{"compound": "trigonal FePtPd2", "space_group": "P3m1", "method": "EAM (force field)", "shear modulus (Hill average) [GPa]": 54.61, "Young's modulus (Hill average) [GPa]": 150.4, "elastic constant C11 [GPa]": 313.1, "elastic constant C12 [GPa]": 200.4, "elastic constant C13 [GPa]": 141.1, "elastic constant C33 [GPa]": 270.8}
{"compound": "tetragonal MnPt3Ni4", "space_group": "P4/mmm", "system": "+1% biaxial strain in the (001) plane", "method": "GGA-PBEsol", "remark": "not the ground state", "strain normal to the (001) plane [%]": -1.618}
{"compound": "1T-PtSe2", "space_group": "P-3m1", "system": "+0.5% uniaxial strain along [11-20]", "method": "r2SCAN+D3(BJ)", "volume [Å³/atom]": 20.9, "experimental value": "unstrained PtSe2 (P-3m1): volume = 20.18 Å³/atom (diffraction)"}
{"compound": "cubic MnBiO3", "space_group": "Pm-3m", "method": "HISS", "theoretical band gap [eV]": 0.00, "experimental value": "MnBiO3 (monoclinic distorted perovskite, C2/c): band gap = 0.9 eV (powder, soft X-ray emission and absorption)"}
{"compound": "MoSnS2Te2", "space_group": "P-3m1", "method": "rev-vdW-DF2", "volume [Å³/atom]": 23.2}
{"compound": "trigonal TiVS2", "space_group": "P312", "method": "MACE-MPA-0 (machine-learned potential)", "bulk modulus [GPa]": 154}
{"compound": "rhombohedral Al2NP", "space_group": "R3m", "method": "WC", "formation energy [eV/atom]": -0.78}
{"compound": "Mo2NbTe6", "space_group": "C2/m", "method": "rev-vdW-DF2", "volume [Å³/atom]": 26.0}
{"compound": "tetragonal Ta5Ga3", "space_group": "I4/mcm", "system": "+0.8% biaxial strain in the (110) plane", "method": "GGA-PBEsol", "density of states within about 0.4 eV of the Fermi level [states/eV per atom]": 0.605, "energy relative to the unstrained cell [meV/atom]": 2.425, "mean in-plane stress, positive in tension [GPa]": 2.978}
{"compound": "chalcopyrite ZnGeAs2", "system": "at 0.5 GPa", "method": "DFT-LDA", "elastic constant C33 [GPa]": 115.9, "elastic constant C44 [GPa]": 55.19, "Poisson's ratio (Hill average)": 0.271, "longitudinal speed of sound in a polycrystal [km/s]": 4.980, "transverse speed of sound in a polycrystal [km/s]": 2.789, "elastic Debye temperature [K]": 330.0, "experimental value": "ZnGeAs2 (I-42d) at ambient pressure: transverse speed of sound = 2.73 km/s, Debye temperature = 263 K (from elastic constants)"}
{"compound": "triclinic C32H16B2Co2O8", "space_group": "P-1", "system": "+2.4% uniaxial strain along [100]", "method": "rVV10", "mean transverse strain [%]": -0.871}
{"compound": "CsCl-type CuTi", "method": "PET-OMat-S (machine-learned potential)", "formation energy [eV/atom]": -0.05, "experimental value": "CuTi (P4/nmm): formation enthalpy = -0.1153 eV/atom (calorimetry)"}
{"compound": "ZnAl2O4 spinel", "space_group": "Fd-3m", "system": "+3% shear strain between [001] and [110]", "method": "GLLB-SC", "remark": "doubtful", "hole mass (harmonic mean over directions) [m_e]": 1.033}
{"compound": "tetragonal LuScSi", "space_group": "I4/mmm", "system": "-3% biaxial strain in the (001) plane", "method": "r2SCAN meta-GGA", "lattice constant a [Å]": 4.035, "lattice constant c [Å]": 15.27, "density [g/cm³]": 6.624, "mean distance to the nearest neighbour [Å]": 2.866, "shortest distance from Sc to its first shell of neighbours [Å]": 2.848, "longest distance from Sc to its first shell of neighbours [Å]": 2.853}
{"compound": "tetragonal Fr2CuCl5", "space_group": "P4/mmm", "system": "+1.5% biaxial strain in the (001) plane", "method": "GGA-PBEsol", "remark": "doubtful: the k-mesh, or the interpolation on it, may be too coarse", "net magnetic moment [μB/atom]": 0.09}
{"compound": "orthorhombic U4B3C5", "space_group": "Pmm2", "method": "r2SCAN meta-GGA", "lattice constant a [Å]": 3.233, "lattice constant b [Å]": 3.645, "lattice constant c [Å]": 11.80, "density [g/cm³]": 12.47, "mean distance to the nearest neighbour [Å]": 1.813, "shortest distance from C to its first shell of neighbours [Å]": 1.480}